First-principles data

[SevenNet-l3i5 (machine-learned potential)] In5GeS4 (space group I4/m): VRH shear modulus G = 19.73 GPa, modulus of elasticity (Hill average) = 51.28 GPa, elastic tensor component C11 = 79.05 GPa, elastic tensor component C12 = 22.31 GPa, elastic tensor component C13 = 23.58 GPa, elastic tensor component C33 = 87.95 GPa
[rigid-ion Morse (force field)] calcium zinc oxide CaZn7O8 (space group P3m1): bulk modulus B = 133 GPa
[r²SCAN] Mn-Al compound MnAl (space group Pm-3m), spins tetrahedral (remark: doubtful): cell volume per atom = 13.9 Å³/atom
[optB88-vdW] Pd-Al compound Pd8Al (space group I4/mmm): DOS near E_F (about ±0.2 eV) = 1.074 states/eV per atom
[SevenNet-l3i5 (machine-learned potential)] Nb4MoSi3 (space group I4/mcm): lowest optical phonon frequency at Γ (imaginary shown as negative) = 97.45 cm^-1
[PBEsol] calcium iron antimonide CaFeSb2 (space group P4/nmm), at 1 GPa: cell volume per atom = 22.2 Å³/atom
[HSE06] InGeP (space group R3m) (remark: doubtful: it includes the strain energy of another functional's geometry): E_f = 0.08 eV/atom
[rVV10] TiSnS2Se2 (space group Cm), -0.8% uniaxial strain along [010]: DOS near E_F (about ±0.2 eV) = 0.223 states/eV per atom, energy difference ΔE with respect to the unstrained lattice = 0.414 meV per atom, applied uniaxial stress (σ > 0 for tension) = -0.753 GPa
[PBEsol] Li-Nb-Rh-Al compound LiNbRhAl (space group F-43m): lowest optical phonon frequency at Γ (imaginary shown as negative) = 213.0 cm^-1
[r²SCAN] Co4Al2Si3Ge (space group Cm), at 10 GPa: calculated band gap = 0.00 eV
[r²SCAN+D3(BJ)-ATM] V2Pd2GeSi (space group Pmc2_1): net spin moment = 0.48 μ_B/atom
[r²SCAN+D3(BJ)-ATM] hexaiodobenzene (C6I6), -1.5% biaxial strain in the (001) plane: direction-averaged hole mass m_h (harmonic mean) = 1.258 m₀, energy difference ΔE with respect to the unstrained lattice = 1.001 meV per atom, average in-plane stress (σ_xx + σ_yy)/2 (tensile > 0) = -0.444 GPa
[r²SCAN] In (space group Immm): reflectance at 589 nm = 88.42 %, refractive index n (λ = 589 nm) = 1.228, k at 589 nm = 6.119, refractive index n (λ = 193 nm) = 0.123, k at 193 nm = 1.870; vs measured: In (I4/mmm): refractive index = 2.31 (at 1560 nm, 298 K)
[r²SCAN] RbCdCl2Br (space group P4/mmm), +2% uniaxial strain along [001], other dimensions held: energy difference ΔE with respect to the unstrained lattice = 1.654 meV per atom, applied uniaxial stress (σ > 0 for tension) = 1.062 GPa
[LDA] iron cobalt sulfide Fe3CoS6 (space group R-3): DOS near E_F (about ±0.2 eV) = 1.041 states/eV per atom, spin polarization ratio near the Fermi energy = -30.10 %, maximum local spin moment = 0.568 μ_B
[rVV10] tantalum selenide TaSe5 (space group Cmcm), at 4.5 GPa: DOS near E_F (about ±0.4 eV) = 0.365 states/eV per atom
[HISS] In5SiS4 (space group I4/m): calculated band gap = 0.00 eV
[LDA+U] MnSn2O2Cl2 (space group C2/m), spins parallel: maximum local spin moment = 4.020 μ_B
[MACE-MPA-0 (machine-learned potential)] KYIn2Cl6 (space group R3): lowest optical phonon frequency at Γ (imaginary shown as negative) = 32.72 cm^-1
[PBEsol] rubidium lithium molybdenum oxide RbLiMoO4 (space group P6_3) (remark: doubtful): electron band mass = 5.07 m₀
[r²SCAN] Ti2P2O9 (space group P2_1/c), -0.8% uniaxial strain along [010]: cell volume per atom = 15.0 Å³/atom; vs measured: unstrained Ti2P2O9 (P-1): volume = 14.88 Å³/atom (diffraction)
[r²SCAN] TiNi4Al5 (space group P4/mmm), +2% biaxial strain in the (001) plane: reflectance at 589 nm = 50.08 %, refractive index n (λ = 589 nm) = 2.402, k at 589 nm = 2.770, refractive index n (λ = 193 nm) = 1.714, k at 193 nm = 2.337
[r²SCAN] niobium chromium aluminum carbide NbCr3Al2C2 (space group P3m1): unit cell dimension a = 2.905 Å, cell length c = 12.97 Å, density ρ = 5.729 g/cm³, average distance from each atom to its closest neighbor = 2.160 Å, min. C–1NN distance = 1.945 Å, longest C bond length in the first coordination shell = 2.175 Å
[HSE06] Heusler Co2FeIn (space group Fm-3m): bulk modulus B = 110 GPa